Calculated properties

BLYP gives a neutral Ba interstitial in Ba3MgTaNbO9 in P3m1 (30-atom cell, from the pure elements) (remark: doubtful: it includes the strain energy of another functional's geometry) a formation energy of 10.2 eV.

r2SCAN+SOC gives SrLa2Sn2 in P4/mbm a formation energy of -0.8 eV per atom.

GGA-PBEsol gives the (1 0 0) surface plane of InSn3 in I4/mmm (film thickness 9.3 Å) a mean distance to the nearest neighbour of 3.209 Å, a distance between the film's outermost nuclei of 7.496 Å and a shortest distance between two atoms of 3.186 Å.

AM05 gives neutral H_{i} in CaPdSeO6 in P312 (27-atom supercell) (remark: doubtful) a computed widest gap near the Fermi level of 0.993 eV.

HSE gives a neutral Sc-on-Ba antisite in BaSc2HfO6 in Pmc21 (40-atom cell) a computed widest gap near the Fermi level of 5.179 eV and a computed gap between filled and empty levels of 0.000 eV.

r²SCAN predicts that Fe6Al2GaB6 in C2/m has a mean distance from Al to its 2 nearest neighbours of 2.246 Å and a mean distance from Ga to its 2 nearest neighbours of 2.262 Å.

GGA-PBEsol gives ordered Fe2Ga0.5Al2.5 in P4/mmm a density of states within about 0.2 eV of the Fermi level of 0.692 states/eV per atom, a spin polarisation near the Fermi level of -50.73 %, a shear modulus (Hill average) of 86.21 GPa, a Young's modulus (Hill average) of 217.3 GPa, an elastic constant C11 of 258.3 GPa and an elastic constant C12 of 116.3 GPa.

r²SCAN predicts that KIrTe2 in C2/m (remark: doubtful) has a hole mass (harmonic mean over directions) of 1.243 m_e.

HSE06+D3(BJ) predicts that As_{Te} in SbTeBr in C2/m (1 in every 12 substituted) has a computed widest gap near the Fermi level of 1.087 eV and a computed gap between filled and empty levels of 0.000 eV.

GGA-PBEsol predicts that neutral Ge_{Zr} (site 1 of 2) in Zr2TiGeO8 in P1 (36-atom supercell, referenced to the pure elements) has a formation energy of 5.6 eV.

GGA-PBEsol gives neutral Ti_{i} in Ti3InN2 in P63/mmc (48-atom supercell, referenced to the pure elements) a formation energy of 6.1 eV.

r²SCAN predicts that Ti substituting for Sc in ScCuZrSe4 in Imma (1 in 4) (remark: doubtful: the moment doesn't fit the electron count, so bands are partly filled on this k-mesh) has a net spin moment of the cell of 0.889 μB and a largest spin moment on one atom of 0.662 μB.

r²SCAN predicts that the (1 0 0) surface plane of PdIn in C2/m (film thickness 12.2 Å) has a mean distance to the nearest neighbour of 2.723 Å, a distance between the film's outermost nuclei of 11.54 Å and a shortest distance between two atoms of 2.660 Å.

RS-DDH gives neutral V_{Ag} in Cs2LuAgCl6 in Fm-3m (40-atom supercell) a net spin moment of the cell of 1 μB and a largest spin moment on one atom of 0.176 μB.

r2SCAN+D3(BJ) gives Sn_{Nb} in La3NbO7 in C2221 (1 in every 4 substituted) a net spin moment of the cell of 0.977 μB and a largest spin moment on one atom of 0.132 μB.

r²SCAN gives the (1 0 0) surface plane of HfCo4As2 in P42/mnm (film thickness 10.4 Å) a magnetic moment of 1.0 μB per atom.

PET-OMAD-S (machine-learned potential) gives the (1 0 0) surface plane of La3B4 in Immm (film thickness 4.8 Å) a surface energy of 1.3 J/m².

HSE gives neutral V_{P} (site 5 of 7) in Ga6Al2NP7 in Pm (32-atom supercell) a computed gap between filled and empty levels of 0.000 eV.

HSE gives neutral Y_{i} in Y8GaAl2 in P-1 (33-atom supercell) a density of states within about 0.4 eV of the Fermi level of 0.700 states/eV per atom.

PET-OMAD-S (machine-learned potential) gives Pt_{Cd} in Cu2CdSiS4 in Pmn21 (1 in every 4 substituted) a substitution energy of 2.0 eV.

r²SCAN predicts that a (10-10)-oriented film of Mn3Ga (approximately 9 Å thick, with Al on the outermost Ga sites) (remark: doubtful) has a magnetic moment of 1.4 μB per atom.

r2SCAN+SOC predicts that Ge_{As} in ordered Hf0.5Zr0.5AsS in C2 (1 in every 10 substituted) has a density of states within about 0.4 eV of the Fermi level of 0.184 states/eV per atom.

GGA-PBEsol gives S_{Te} in ordered Hg0.5Zn0.5Se0.75Te0.25 in R3m (1 in every 4 substituted) a computed gap between filled and empty levels of 0.000 eV.

PET-MAD-S 1.6+D3(BJ) (machine-learned potential) predicts that Al substituting for Sn in TiSnSe4 in P-3m1 (1 in 6) has a substitution energy of -0.9 eV.

r²SCAN gives neutral Rh_{Ge} in Rh2Ga2Ge in P-3m1 (30-atom supercell, referenced to the pure elements) a formation energy of 1.3 eV.

r²SCAN predicts that a (010)-oriented film of Co5Pt6Cu (film thickness ca. 11 Å, Miller indices {110} in the underlying tetragonal lattice, Ni substitution at the outermost Co positions) (remark: doubtful: the cell isn't fully relaxed) has a work function of 5.2 eV.

HISS gives the (10-10) surface plane of Sc2Co3Ga in P63/mmc (film thickness 8.6 Å) a work function of 3.4 eV.

GGA-PBEsol gives the (0001) surface of YPt2Pd3 in R-3m (21.1 Å film) a work function of 4.2 eV.

HSE gives ordered Cd0.25Zn0.75Se in Pmm2 a computed widest gap near the Fermi level of 2.068 eV and a computed gap between filled and empty levels of 2.068 eV. In experiments on Cd0.25Zn0.75Se (alloy, F-43m), the band gap is 2.46 eV (film, 15 K, photoluminescence).

GGA-PBEsol predicts that the (0 0 1) surface plane of TiAl12 in Im-3 (film thickness 11.4 Å) has a surface energy of 1.1 J/m².

optB88-vdW gives the (0 1 0) surface plane of α-rubidium telluride in Pnma (film thickness 5.5 Å) (remark: doubtful: it includes the strain energy of another functional's geometry) a surface energy of 0.3 J/m².

r²SCAN gives the (11-20) surface plane of ordered Hg0.5Zn0.5Se0.5Te0.5 in P3m1 (film thickness 8.6 Å) a mean distance to the nearest neighbour of 2.568 Å, a distance between the film's outermost nuclei of 7.576 Å and a shortest distance between two atoms of 2.401 Å.